First-principles data

Task: estimate the PBEsol result for CsCaI3 in Cmcm (remark: without LO-TO splitting).
Answer: top optical phonon 186 cm-1

Q: What does HSE06 give for In2Ga2AlAs5 in I-4m2 (+1.6% biaxial strain parallel to (001), zero out-of-plane strain) (remark: without LO-TO splitting)?
A: The top optical phonon is 357 cm-1.

Q: What does r2SCAN give for Y3Ru2In in P4/mmm (+2% biaxial strain parallel to (110), zero out-of-plane strain) (remark: without LO-TO splitting)?
A: The top optical phonon is 207 cm-1.

Q: What does PBEsol give for BeZn3S4 in R3m (+1.6% uniaxial strain along [1-100]) (remark: without LO-TO splitting)?
A: The top optical phonon is 591 cm-1.

Q: What does PBEsol give for B2 RuSi (sheared by +1.12% between the [110] and [001] axes) (remark: without LO-TO splitting)?
A: The top optical phonon is 253 cm-1.

Task: estimate the SevenNet-0 (machine-learned potential) result for BaSbO3 in R-3 (-2.25% biaxial strain parallel to (11-20), zero out-of-plane strain) (remark: without LO-TO splitting).
Answer: top optical phonon 479 cm-1
In experiments on unstrained BaSbO3 (breathing-distorted cubic perovskite, Fm-3m), the highest zone-centre phonon is 672 cm⁻¹ (powder, Raman scattering).

Task: estimate the PET-OMAD-S (machine-learned potential) result for Rb2Na2SeTe in P4mm (remark: without LO-TO splitting).
Answer: top optical phonon 185 cm-1

Task: estimate the SevenNet-0 (machine-learned potential) result for MnVCo6Si4 in C2/m (constrained to the MnVCo6Ga4 lattice) (remark: without LO-TO splitting).
Answer: top optical phonon 298 cm-1

Q: What does r2SCAN give for MgCd5S2Te4 in P3m1 (remark: without LO-TO splitting)?
A: The top optical phonon is 363 cm-1.

Task: estimate the PBEsol result for ScAgGa in P-6m2 (remark: without LO-TO splitting).
Answer: top optical phonon 214 cm-1

Task: estimate the r2SCAN result for CaFe2Si2 in I4/mmm (remark: without LO-TO splitting).
Answer: top optical phonon 368 cm-1

Q: What does MACE-MPA-0 (machine-learned potential) give for Sc3CoIn2 in P4/mmm (remark: without LO-TO splitting)?
A: The top optical phonon is 232 cm-1.

Q: What does r2SCAN give for Ba2LuTaO6 in Fm-3m (remark: without LO-TO splitting)?
A: The top optical phonon is 825 cm-1.

Task: estimate the r2SCAN result for Zn3SSeTe in Cm (sheared by +1.12% between the [001] and [010] axes) (remark: without LO-TO splitting).
Answer: top optical phonon 300 cm-1

Task: estimate the r2SCAN result for SrTaP2O8 in C2/m (remark: without LO-TO splitting).
Answer: top optical phonon 1202 cm-1

Task: estimate the PET-OMAD-S (machine-learned potential) result for TiIrRhPt in Pmmm (uniaxial strain ∥ [100]: -3%) (remark: without LO-TO splitting).
Answer: top optical phonon 223 cm-1